Within vdW-DF-cx, GeS (germanium(II) sulfide) (Imma) (external pressure of 3 GPa) is found to have a near-Fermi-level density of states (DOS, window half-width ≈ 0.2 eV) of 0.075 states/eV per atom.

Within DFT-HSE06, Rb2LiAlH6 (Fm-3m) is found to have a formation energy from the elements of -0.3 eV/atom.

In the lab, Co1 Mn2 Sn1 (F-43m) at ambient pressure shows a = 6.059 Å (polycrystal, powder XRD). Co1 Mn2 Sn1 (F-43m) (external pressure of 15 GPa) was studied in DFT-r2SCAN, where its unit-cell parameter a equals 6.007 Å, its theoretical density equals 8.810 g/cm^3, its nearest-neighbor distance averaged over all atoms equals 2.601 Å, its minimum first-shell coordination distance d_min of Sn equals 2.601 Å, its distance from tin to the furthest atom in its first coordination sphere equals 2.601 Å and its volume strain ε_V equals -9.373 %.

Ba2 Co1 Se6 Sr1 (Fm-3m) was studied in DFT-HSE06, where its near-Fermi-level density of states (DOS, window half-width ≈ 0.2 eV) equals 0.655 states/eV per atom, its spin polarisation near the Fermi level equals -37.21 % and its maximum site-projected spin moment equals 0.172 Bohr magnetons.

Within SevenNet-l3i5 (machine-learned potential), Mn1 Pb1 Sc1 (P4/nmm) is found to have a volume per atom of 20 Å3/atom.

Sr2RuAlS6 (Fm-3m) was studied in DFT-PBEsol, where its volume per atom equals 20 Å3/atom.

Within DFT-HSE06, Co1 Ni2 Ru1 Si8 (R-3m) (uniaxially strained by -3% along [1-100]) is found to have a near-Fermi-level density of states (DOS, window half-width ≈ 0.4 eV) of 0.208 states/eV per atom.

Al1 In1 Li1 Sc1 (Pmmm) was studied in vdW-DF (remark: doubtful: it includes the strain energy of another functional's geometry), where its formation energy from the elements equals -0.3 eV/atom.

Experiment gives ICl3 (P-1) a volume of 29.24 Å³/atom (123 K, diffraction). Within HSE06+D3, ICl3 (iodine(III) chloride) (P-1) is found to have a volume per atom of 33 Å3/atom.

ZrO2 (zirconium(IV) oxide) (Pnma) (constrained to the TiO2 lattice) was studied in DFT-PBEsol, where its nearest-neighbor distance averaged over all atoms equals 1.970 Å and its average distance from the Zr site to its 5 nearest neighbors equals 2.022 Å.

Al3 Co3 Nb2 (P4mm) was studied in MACE-MPA-0 (machine-learned potential), where its bulk elastic modulus equals 157 GPa.

Within PET-MAD-S 1.6 (machine-learned potential), O6 Pt3 Tc1 (Cmmm) ((010) plane strained biaxially by +3%) (remark: doubtful: it relaxed to a cell whose proportions differ from the given one's by over 8%) is found to have a volume per atom of 12 Å3/atom.

Ag1 Lu1 S2 (I4_1md) (external pressure of 3 GPa) was studied in BLYP+D3 (remark: doubtful), where its direction-averaged hole mass m_h (harmonic mean) equals 0.453 mₑ.

Al8 As4 Ga1 In1 P6 (Pm) ((001) plane strained biaxially by -0.75%) was studied in WC (remark: doubtful), where its electron effective mass m* equals 0.32 mₑ.

Within DFT-HSE06, CsCaSbCl6 (P312) (-0.5% biaxial strain in the (0001) plane) is found to have a unit-cell parameter a of 7.073 Å, a unit-cell edge length c of 7.717 Å, a theoretical density of 2.520 g/cm^3, a nearest-neighbor distance averaged over all atoms of 2.765 Å, a minimum first-shell coordination distance d_min of Sb of 2.659 Å and a distance from antimony to the furthest atom in its first coordination sphere of 2.659 Å.

Within PBEsol+DMFT, Fe6 Ge1 Tl1 (P4/mmm) is found to have a largest long-lived d-shell local moment in the paramagnetic state of 2.206 Bohr magnetons and a largest equal-time local magnetic moment of any d shell of 2.539 Bohr magnetons.

Within r2SCAN+SOC, Al1 Co4 Ge1 Mn2 (P4/mmm) (uniaxially strained by +3% along [001]) is found to have a net spin moment of 1.1 Bohr magnetons per atom.

Ag4 Co3 Cu5 (P3m1) was studied in SevenNet-0 (machine-learned potential), where its Hill shear modulus equals 33.84 GPa, its Young's modulus (Voigt–Reuss–Hill average) equals 92.29 GPa, its single-crystal elastic constant C11 equals 190.0 GPa, its single-crystal elastic constant C12 equals 127.1 GPa, its single-crystal elastic constant C13 equals 60.23 GPa and its single-crystal elastic constant C33 equals 162.2 GPa.

Within AM05, Fe1 Pt4 Zn1 (P4/mmm) (remark: doubtful: it includes the strain energy of another functional's geometry) is found to have a formation energy from the elements of -0.3 eV/atom.

Al1 In1 O2 (Cm) was studied in TM, where its direction-averaged hole mass m_h (harmonic mean) equals 0.707 mₑ.

Ga1 N3 Sc2 (Cmcm) ((100) plane strained biaxially by -1.5%) was studied in DFT-PBEsol, where its volume per atom equals 12 Å3/atom.

Within DFT-r2SCAN, LaPtAuGa2 (P4/nmm) is found to have a formation energy from the elements of -1.0 eV/atom.

Mg3 Se4 Sn3 Te2 (C2/m) was studied in rMS-RPBEl, where its near-Fermi-level density of states (DOS, window half-width ≈ 0.4 eV) equals 0.069 states/eV per atom.

Within DFT (LDA), γ-MoNi3 is found to have a near-Fermi-level density of states (DOS, window half-width ≈ 0.2 eV) of 0.767 states/eV per atom.